- RhNi3Ag2 [Amm2]: HISS density of states within about 0.2 eV of the Fermi level 0.223 states/eV per atom, spin polarisation near the Fermi level -15.76 %, largest spin moment on one atom 0.966 μB
- Ca6AlSnO2 [Fm-3m]: vdW-DF density of states within about 0.2 eV of the Fermi level 0.611 states/eV per atom
- Hf2WS5Te [P3m1]: HSE06 (remark: doubtful) density of states within about 0.2 eV of the Fermi level 0.193 states/eV per atom
- CaRh3Sn2 [P6/mmm], on the lattice of CaRh3Ge2: HSE06 (remark: doubtful) density of states within about 0.2 eV of the Fermi level 0.248 states/eV per atom
- Zr2Ta3NbN2 [P4mm], -1.6% biaxial strain in the (001) plane: N12 density of states within about 0.2 eV of the Fermi level 0.651 states/eV per atom
- Ge2Si [P63/mmc]: r²SCAN density of states within about 0.2 eV of the Fermi level 0.406 states/eV per atom
- TiZn2Al5 [C2/m], +1% biaxial strain parallel to (010): optPBE-vdW density of states within about 0.2 eV of the Fermi level 0.333 states/eV per atom
- RhPt8 [I4/mmm], -1.5% uniaxial strain along [001]: r2SCAN+SOC density of states within about 0.2 eV of the Fermi level 1.638 states/eV per atom, energy relative to the unstrained cell 1.501 meV/atom, uniaxial stress, positive in tension -2.239 GPa
- Sc4Pd3In [R-3m]: r2SCAN+rVV10 density of states within about 0.2 eV of the Fermi level 0.549 states/eV per atom
- Ag4InSn2Sb [Pmm2]: HSE06 (remark: doubtful: it relaxed to a cell whose proportions differ from the given one's by over 8%) density of states within about 0.2 eV of the Fermi level 0.297 states/eV per atom
- Heusler MnCo2Ge, -0.8% biaxial strain parallel to (001): TASK density of states within about 0.2 eV of the Fermi level 0.422 states/eV per atom, mean Fermi velocity 4.734 10⁵ m/s, spin polarisation near the Fermi level 10.65 %, largest spin moment on one atom 3.503 μB; vs experiment: unstrained MnCo2Ge (Fm-3m): ordered moment 3.25 μB (for Mn, XMCD)
- Co7Ir [P-6m2]: BEEF-vdW density of states within about 0.2 eV of the Fermi level 0.974 states/eV per atom, spin polarisation near the Fermi level -45.65 %, largest spin moment on one atom 1.781 μB